Computed values

PBE gives ZrMn6Al3As3 (P-6m2) (+4.5% biaxial strain in the (0001) plane, other dimensions held) a net magnetization of 0.98 Bohr magnetons per atom. rev-vdW-DF2 gives MgPbS2 (P-6m2) a calculated density of 4.120 g/cm³, an average nearest-neighbor distance of 2.547 Å, a unit cell dimension a of 4.081 Å, a unit-cell parameter c of 16.52 Å and an average nearest-neighbor distance at the 3-coordinate Mg site of 2.371 Å. PBE predicts that ordered Ge1.5Si1.5N4 (R3) (-1.2% isotropic strain within the (0001) plane) (remark: doubtful) has a ΔE vs. the undeformed cell of 5.269 meV atom⁻¹. HSEsol predicts that a sheet of GeS has a computed direct band gap of 2.617 eV. PBEsol predicts that K5SnAs3 (P2_1/c) (-0.5% isotropic strain within the (001) plane) has a unit cell dimension a of 9.161 Å, a length of lattice vector b of 8.216 Å, a unit-cell parameter c of 17.75 Å, a calculated density of 3.116 g/cm³, an average nearest-neighbor distance of 3.017 Å and a minimum first-shell distance around As of 2.633 Å. As measured, K5SnAs3 (P21/c) has a = 9.219 Å (single crystal, 293 K, single-crystal X-ray diffraction, on the paper's own axes). PBE predicts that Ti7NbC4 (R3m) has a volume per atom of 13.5 Å³/atom. SCAN predicts that ordered Sc0.25In0.75N (Pm-3m) (-1.2% axial strain in the [111] direction) has a computed energy gap of 0.34 eV. PBE predicts that beta-copper(I) chloride (-0.8% axial strain in the [1-100] direction) has a unit cell dimension a of 3.800 Å, a unit-cell parameter c of 6.333 Å, a calculated density of 4.127 g/cm³, an average nearest-neighbor distance of 2.329 Å, a minimum first-shell distance around Cu of 2.329 Å and a distance from Cu to its farthest first-shell neighbor of 2.357 Å. In the lab, unstrained CuCl (cubic, F-43m) shows a density of 4.14 g/cm³ (298 K). In the lab, unstrained CuCl (wurtzite, P63mc) shows a = 3.91, c = 6.42 Å (high-temperature phase). TPSS predicts that TlGaBi2 (P-4m2) (lattice parameters set to InGaBi2 values) (remark: doubtful) has a DOS near EF (about ±0.2 eV) of 0.286 states/eV per atom. MACE-MPA-0 (machine-learned potential) gives MnP-type vanadium arsenide (+1% isotropic strain within the (010) plane) a ΔE vs. the undeformed cell of 2.475 meV atom⁻¹ and an average in-plane normal stress (+ tensile, − compressive) of 2.573 GPa. rev-vdW-DF2 gives a sheet of ZrSnS4 (remark: without LO-TO splitting) a highest Γ-point phonon frequency of 339 cm⁻¹. PBE+D3(BJ) predicts that alpha-quartz silica (-1% isotropic strain within the (0001) plane) (remark: doubtful) has a reciprocal of the direction-averaged inverse hole effective mass of 3.317 mₑ. vdW-DF-cx gives ordered ZnGe0.5Si0.5N2 (P2_1) (+1.5% isotropic strain within the (001) plane) a computed energy gap of 2.67 eV. r²SCANh predicts that Mn2BiCl (P3m1) (at a pressure of 6 GPa) has a computed energy gap of 0.00 eV. r2SCAN predicts that NaSbSe2 (R-3m) has a B0 of 40 GPa. MACE-MPA-0+D3(BJ) (machine-learned potential) predicts that scandium tantalate (Cmmm) (-1.6% isotropic strain within the (001) plane) has a volume per atom of 11.7 Å³/atom.